## AgGa2Ge5 in Fmmm
DFT (PBEsol) results
bulk elastic modulus: 76 GPa

## orthorhombic WRu2Ir in Ama2
DFT (PBEsol) results
atomic volume: 14.0 Å3/atom

## orthorhombic ZnBiTe in Pmn21
DFT (PBEsol) results
atomic volume: 26.9 Å3/atom

## triclinic ordered Mo0.75W0.25O3 in P1, (001) biaxial strain, ε = -3%
DFT (r2SCAN) results
strain energy Es: 7.774 meV per atom
mean biaxial stress (tension positive): -3.499 GPa

## monoclinic NbPtGe in P21/m
BEEF-vdW results
atomic volume: 16.6 Å3/atom

## orthorhombic WB2 in Pmmn
DFT (r2SCAN) results
bulk elastic modulus: 322 GPa
experiment: WB2 (P63/mmc): bulk modulus = 349 GPa (powder, ultrasonic)

## HgZn2SeTe2 in P3m1
DFT (PBEsol) results
bulk elastic modulus: 49 GPa

## cubic MgZrRuRh in F-43m
DFT (PBEsol) results
DOS within ~0.2 eV of EF: 0.594 states/eV per atom
Fermi velocity averaged over the Fermi surface: 5.052 10⁵ m/s
Hill shear modulus: 74.16 GPa
Young's modulus E in the Hill approximation: 193.8 GPa
C11: 266.5 GPa
C12: 116.8 GPa

## cubic PdCu4Sb in F-43m, at a pressure of 8 GPa
DFT (LDA) results
atomic volume: 12.6 Å3/atom

## trigonal Hf2TaSe3Te3 in P3m1
r2SCAN+D3(BJ) results
atomic volume: 26.6 Å3/atom

## YCuTeS in Cm
WC results
remark: doubtful: it includes the strain energy of another functional's geometry
alloy formation enthalpy from the P3m1 parent compounds YCuS2 and YCuTe2: 35.43 meV per atom

## B5PAs3Sb in R3m
GFN1-xTB (tight binding) results
remark: without LO-TO splitting
highest phonon wavenumber at q = 0 (without LO–TO splitting): 766 cm^-1

## tetragonal HfAg5 in P4/mmm
MACE-MPA-0 (machine-learned potential) results
remark: without LO-TO splitting
highest phonon wavenumber at q = 0 (without LO–TO splitting): 146 cm^-1

## monoclinic IrRhPt10 in C2/m
PET-OMAD-S (machine-learned potential) results
Hill shear modulus: 75.32 GPa
Young's modulus E in the Hill approximation: 207.4 GPa
maximum phonon frequency at Γ (simulation cell): 210.8 cm^-1
alloy formation enthalpy from the Cmmm parent compounds RhPt5 and IrPt5: -1.396 meV per atom
VRH Poisson's ratio: 0.377
aggregate compressional wave velocity VP: 4.260 km/s

## monoclinic MgTl2Cl4 in C2/m
DFT (PBEsol) results
mh* (harmonic average over directions): 0.948 m₀
Hill shear modulus: 10.59 GPa
Young's modulus E in the Hill approximation: 26.53 GPa
VRH Poisson's ratio: 0.252
aggregate compressional wave velocity VP: 2.462 km/s
transverse acoustic velocity vT in polycrystalline form: 1.417 km/s

## monoclinic CuP2 in P21/c
GW (G₀W₀@PBEsol) results
calculated minimum vertical band gap: 1.289 eV

## orthorhombic TeO2 in P212121
DFT (PBEsol) results
atomic volume: 14.9 Å3/atom
experiment: volume = 15.23 Å³/atom (diffraction)

## Ga3N2As in P3m1, -1% biaxial strain in the (10-10) plane
hybrid DFT (HSE06) results
calculated energy band gap: 0.00 eV

## monoclinic ordered PbS0.25Se0.5Te0.25 in C2/m
DFT (PBEsol) results
E_form: -0.49 eV atom⁻¹

## ilmenite-type ZnGeO3 in R-3
hybrid DFT (HSE06) results
ρ_calc: 6.250 g/cm3
mean nearest-neighbor separation: 1.894 angstrom
length of lattice vector a: 4.962 angstrom
unit-cell edge length c: 13.90 angstrom
mean separation ⟨d⟩ between germanium and its 6 closest neighbors: 1.897 angstrom
experiment: a = 4.957, c = 13.86 Å (ilmenite type, high-pressure phase)

## tetragonal Gd2ScInO in P4/mmm
DFT (PBEsol) results
remark: not the ground state; doubtful
DOS within ~0.2 eV of EF: 0.879 states/eV per atom

## tetragonal Pb4CdSe5 in I4/m
BEEF-vdW results
E_form: -0.57 eV atom⁻¹

## orthorhombic ordered Sn0.25Ge0.25Si0.5O2 in Cmm2
DFT (LDA) results
mh* (harmonic average over directions): 1.331 m₀

## ε-Ag3Sn in Pmmn, +0.75% uniaxial strain along [010]
HISS results
atomic volume: 19.0 Å3/atom
experiment: unstrained Ag3Sn (Pmmn): volume = 18.49 Å³/atom (diffraction)

## Sc2Zr2FeRuCo2 in I4mm, +2.4% biaxial strain in the (001) plane, other dimensions held
PET-OMat-S (machine-learned potential) results
remark: without LO-TO splitting
highest phonon wavenumber at q = 0 (without LO–TO splitting): 290 cm^-1

## trigonal SrMgCo2Si2 in P-3m1
HSEsol results
net magnetization: 0.54 μB per atom

## Lu2Se3 in R-3c
DFT (LDA) results
remark: doubtful: it includes the strain energy of another functional's geometry
E_form: -1.75 eV atom⁻¹

## monoclinic Ge2SO3 in Cm
DFT (LDA) results
mh* (harmonic average over directions): 0.476 m₀

## orthorhombic GeC in Ama2
hybrid DFT (HSE06) results
E_form: 0.93 eV atom⁻¹

## Y2HfNiCu2Al3 in Amm2
SevenNet-l3i5 (machine-learned potential) results
Hill shear modulus: 30.35 GPa
Young's modulus E in the Hill approximation: 82.06 GPa
VRH Poisson's ratio: 0.352
aggregate compressional wave velocity VP: 4.535 km/s
transverse acoustic velocity vT in polycrystalline form: 2.168 km/s
Debye temperature from elastic constants: 278.0 K

## Cu2Lu2STe3 in C2, on the lattice of Cu2In2STe3
DFT (r2SCAN) results
remark: without LO-TO splitting
highest phonon wavenumber at q = 0 (without LO–TO splitting): 308 cm^-1

## trigonal VMo3S2Se6 in P3m1
rVV10 results
atomic volume: 20.5 Å3/atom